Calculated properties

Crystal  Symmetry  Case  lab value  Functional  Theoretical band gap [eV]
Au2CdGeS4  I-42m  -  -  PBEsol  0.00
Ni5Ge  C2/m  -1% isotropic strain within the (100) plane  -  PBEsol  0.00
Al6N2P3Sb  Pm  -  -  PBEsol  0.00
AgNCO  Cmcm  at a pressure of 8 GPa  -  M06-SX  3.30
LuInTe3  Cmc21  -  -  LDA  0.60
AuNa2AsS4  Pmn21  in the unit cell of AgNa2AsS4  -  HSE06  2.00
MgCdCoAs2O8  P1  -0.8% isotropic strain within the (001) plane  -  r2SCANh  2.53
Sr2CoPO6  Fm-3m  -  -  PBEsol+SOC  0.00
BaLi2HfSe4  I-42m  -  -  r2SCAN  2.81
InBiSi2O7  C2  -  -  QSGW  6.08
C14H10Br2  P21/c  at a pressure of 1 GPa  -  HLE17  3.72
NbV2C2  R-3m  in the unit cell of HfV2C2  -  PBEsol  0.00
Mn2Co5Pt  P4mm  +1% biaxial strain in the (110) plane  -  PBEsol+DMFT  0.00
C8H8Br4  P21/c  +2.25% (001) biaxial strain, out-of-plane dimension fixed  -  r2SCAN+D3(BJ)  3.52
K2PtC6N6  P-31m  -  -  HSE06  7.30
Ir7In  Fm-3m  in the unit cell of Pt7In  -  HSE06  0.00
CaCoS2O8  C2/m  under uniaxial strain of +1% in the [100] direction  -  r2SCANh  3.70
Mo (molybdenum)  Fm-3m  -  Mo (Im-3m): band gap 0 eV (a metal, no gap)  optB88-vdW  0.00
TiCo2As2  P-3m1  +1.5% uniaxial strain along [1-100]  -  LDA  0.00
C6H8N2O2S  P21/c  -  -  HISS  4.47
C11H17NO3  P1  -  -  DD-RSH-CAM  7.88
Ti6Ge2Pt  P-62m  in the unit cell of Ti6Ge2Si  -  HISS+SOC  0.00
NbRuN  P4/nmm  -  -  HSE06  0.00
Au2AgCu2Zn2  C2/m  -  -  HSE06  0.00